Calculated properties

## thortveitite (scandium pyrosilicate) (C2/m, No. 12)
SCAN results
electron effective mass: 1.94 m_e

## rock salt lanthanum monoantimonide, at 1 GPa
TPSS results
theoretical energy band gap: 0.00 eV
observed: LaSb (NaCl type, Fm-3m) at ambient pressure: band gap 0 eV (a metal, no gap)

## 3R-MoS2 (R3m), +0.8% uniaxial strain along [11-20]
PBE+D3(BJ) results
remark: doubtful
electron effective mass: 0.64 m_e
observed: MoS2 (P63/mmc): electron mass 0.85 m_e (approximate, electron-doped surface layer, density of order 1e13 cm-2, ARPES)

## monoclinic MnNi4Zn3O8 (C2/m, No. 12)
PBE+U results
magnetization M: 0.31 μ_B/atom

## zinc blende hafnium(III) nitride, +2.4% biaxial strain in the (001) plane, other dimensions held
GGA-PBEsol results
average nearest-neighbor distance ⟨dNN⟩: 2.141 angstrom
distance from hafnium to the closest atom in its first coordination shell: 2.141 angstrom
maximum first-shell bond length around hafnium: 2.141 angstrom

## trigonal lanthanum lutetium oxide (P3m1, No. 156)
GGA-PBEsol results
remark: doubtful
hole eff. mass (directional harmonic avg.): 1.087 m_e

## rhombohedral Y2ZnO4 (R3m, No. 160)
GGA-PBE results
hole eff. mass (directional harmonic avg.): 2.507 m_e

## low quartz (silicon(IV) oxide)
r²SCAN results
electron effective mass: 0.49 m_e
observed: SiO2 (amorphous): electron mass 0.5 m_e (film, tunnelling effective mass, thermally grown thin oxide, Fowler-Nordheim tunnelling)

## Ag2GaAlO4 (P-3m1)
GGA-PBEsol results
electron effective mass: 0.40 m_e

## hexagonal IrAg (P-6m2, No. 187)
RPBE results
density of states within about 0.2 eV of the Fermi energy: 1.217 states/eV per atom

## cubic La4BiSb3 (Pm-3m, No. 221), -2.25% uniaxial strain along [001]
r2SCAN+SOC results
cell volume per atom: 35.0 A^3/atom

## hexagonal WMoS2Se2 (P-6m2, No. 187), -4.5% biaxial strain in the (0001) plane
PBE+D3(BJ) results
remark: without LO-TO splitting
highest Γ-point phonon frequency: 444 cm⁻¹

## orthorhombic MnCoPdNi (Pmm2, No. 25)
r²SCAN results
magnetization M: 1.70 μ_B/atom

## hexagonal TaNbS2Te2 (P-6m2, No. 187), -3% biaxial strain in the (0001) plane
PBE+D3(BJ) results
unit cell dimension a: 3.342 angstrom
unit cell dimension c: 12.72 angstrom
ρ: 8.006 g/cm³
average nearest-neighbor distance ⟨dNN⟩: 2.624 angstrom
distance from tellurium to the closest atom in its first coordination shell: 2.778 angstrom
maximum first-shell bond length around tellurium: 2.778 angstrom

## monoclinic Ga5AlP4As2 (Cm, No. 8)
PET-OMat-S+D3(BJ) (machine-learned potential) results
cell volume per atom: 21.0 A^3/atom

## monoclinic lutetium vanadate (P21, No. 4)
GGA-PBE results
theoretical energy band gap: 1.77 eV
observed: LuVO4 (I41/amd): band gap 3.8 eV (single crystal)

## rhombohedral Ba2BiTaO6 (R-3, No. 148), +1% biaxial strain in the (0001) plane
GGA-PBEsol results
remark: doubtful
hole eff. mass (directional harmonic avg.): 0.412 m_e

## Sr4Co3F14 (P-62m)
PBE+U results
largest atomic spin magnetic moment: 2.770 Bohr magnetons

## PdPt (Imm2)
GGA-PBEsol results
ρ: 16.99 g/cm³
average nearest-neighbor distance ⟨dNN⟩: 2.741 angstrom
unit cell dimension a: 3.889 angstrom
b: 3.893 angstrom
unit cell dimension c: 15.57 angstrom
average distance from the Pd site to its 12 nearest neighbors: 2.751 angstrom

## trigonal H2Sb2HfO6 (P-3m1, No. 164), at 3 GPa
HSE06@PBE results
theoretical energy band gap: 4.80 eV

## infinite-layer CaCuO2
r²SCAN results
density of states within about 0.2 eV of the Fermi energy: 0.172 states/eV per atom
Fermi-surface average of vF: 6.824 10⁵ m/s
Hill shear modulus: 74.24 GPa
polycrystalline Young's modulus (Hill): 188.7 GPa
elastic stiffness c11: 332.2 GPa
elastic stiffness c12: 160.9 GPa

## KScHf2O6 (Amm2), at 10 GPa
GGA-PBEsol results
remark: doubtful
electron effective mass: 2.60 m_e

## AgInTe2 (I-42d)
r²SCAN results
remark: without LO-TO splitting
highest Γ-point phonon frequency: 164 cm⁻¹
observed: highest zone-centre phonon 168 cm⁻¹ (far-infrared reflectivity)

## monoclinic In2B3N5 (C2, No. 5)
GGA-PBEsol results
hole eff. mass (directional harmonic avg.): 0.929 m_e